- Mn1 Ni4 [I4/m]: DFT-PBEsol G_VRH 97.52 GPa, Young's modulus (Voigt–Reuss–Hill average) 252.1 GPa, second-order elastic constant C11 309.1 GPa, second-order elastic constant C12 130.5 GPa, second-order elastic constant C13 166.1 GPa, second-order elastic constant C33 277.9 GPa [measured: Mn1 Ni4 (alloy, Fm-3m): Young's modulus 191 GPa (nanoindentation)]